Calculations on orthorhombic TaNbTiN3 in Amm2 with WC (remark: doubtful: it includes the strain energy of another functional's geometry) yield a ΔEf of -1.4 eV/atom.

With GGA-PBE, we obtain for trigonal InGaP2 in P3m1 a unit-cell edge length a of 4.041 Å, a c of 6.676 Å, a ρ of 4.334 g/cc and an average distance from each atom to its closest neighbor of 2.437 Å.

With PBE+D3(BJ), we obtain for rhombohedral bismuth selenide ((0001) biaxial strain, ε = +2%) an energy relative to the unstrained structure of 5.547 meV per atom and an average in-plane stress (tensile positive) of 1.557 GPa.

Calculations on rhombohedral K3SbTe4 in R3c with PBEsol+D3(BJ) yield a me* of 0.45 m_0.

With r²SCAN, we obtain for monoclinic Sn3SiGe4 in Cm ((001) biaxial strain, ε = -1%) an energy relative to the unstrained structure of 1.974 meV per atom and an average in-plane stress (tensile positive) of -1.193 GPa.

Calculations on cubic NaPb2O6I in Fm-3m with HSE06@PBE yield a computed bandgap of 4.2 eV.

With DFT-LDA, we obtain for trigonal VPt3Se8 in P-3m1 a computed bandgap of 0.0 eV.

Calculations on hexagonal TiGe in P6_3mc (constrained to the SnGe lattice) with PW91 yield a computed bandgap of 0.5 eV.

With GGA-PBEsol, we obtain for rhombohedral NaBiS2 (sodium bismuth sulfide) in R-3m (pressure: 1.5 GPa) a lowest zone-centre optic mode frequency (negative when imaginary) of 98.07 cm^-1 and an ε∞ (isotropic average) of 8.726.

Calculations on orthorhombic ZrHfSi2 in Pmmm with DFT-LDA yield a unit-cell edge length a of 3.811 Å, a b-axis length of 3.828 Å, a c of 4.607 Å, a ρ of 8.052 g/cc and an average distance from each atom to its closest neighbor of 2.701 Å.

With PBE+D3(BJ), we obtain for InF3 in R-3c (remark: doubtful) a harmonic average of the effective mass of holes over crystal directions of 3.086 m_0.

With r²SCAN, we obtain for rhombohedral NaSn2As2 in R-3m ((0001) biaxial strain, ε = +0.75%) a strain component in the direction normal to (0001) of -0.449 %.

With PBE+D3(BJ), we obtain for 2H-copper gallium oxide in P6_3/mmc a computed minimum direct band gap of 1.569 eV. In the lab, CuGaO2 (Pna21) shows an optical gap of 1.47 eV (at an unstated temperature, by diffuse reflectance, on a powder).

Calculations on VPtSe4 in P2/m with HSE yield a maximum site-projected spin moment of 1.687 μB.

Calculations on rhombohedral W3Mn in R-3m with GGA-PBE (remark: doubtful) yield a net magnetic moment μ of 0.4 Bohr magnetons per atom.

With HSE, we obtain for tetragonal LaYAl2O6 in I-42m (uniaxially strained by +1.6% along [100]) a computed bandgap of 5.2 eV.

With r²SCAN+rVV10, we obtain for Zr2O3Se in Pmm2 a computed minimum direct band gap of 1.933 eV.

With GGA-PBE, we obtain for rhombohedral CoTiO3 (cobalt titanate) in R-3 a maximum site-projected spin moment of 2.545 μB. When it is measured, the ordered moment is 3.08 μB (for Co, at 1.5 K, by neutron diffraction, on a powder).

Calculations on Cd2SSe in P4/mmm with PET-OMat-S (machine-learned potential) yield a ΔEf of -0.5 eV/atom.

With SCAN, we obtain for rutile VO2 in P42/mnm (+1% biaxial strain in the (001) plane, other dimensions held) (remark: doubtful) a mean density of states in a window of roughly ±0.2 eV centred on EF of 0.873 states/eV per atom.

With vdW-DF-C09, we obtain for AuBr in P42/ncm a volume per atom of 26 A^3/atom. In experiments on it, the volume is 28.02 Å³/atom (diffraction).

Calculations on tetragonal Pt4AgCuIn2 in P4/mmm with DFT-LDA yield a mean density of states in a window of roughly ±0.2 eV centred on EF of 0.239 states/eV per atom.

Calculations on monoclinic YAlN2 in Cm (Pm ordering, 50% unlike pairs) with GGA-PBE yield an energy relative to the R3m ordering of 0.003 meV per atom.

With GGA-PBE, we obtain for rhombohedral Ba2Au3Sb3O8 in R32 (pressure: 7.5 GPa) a volume per atom of 16 A^3/atom.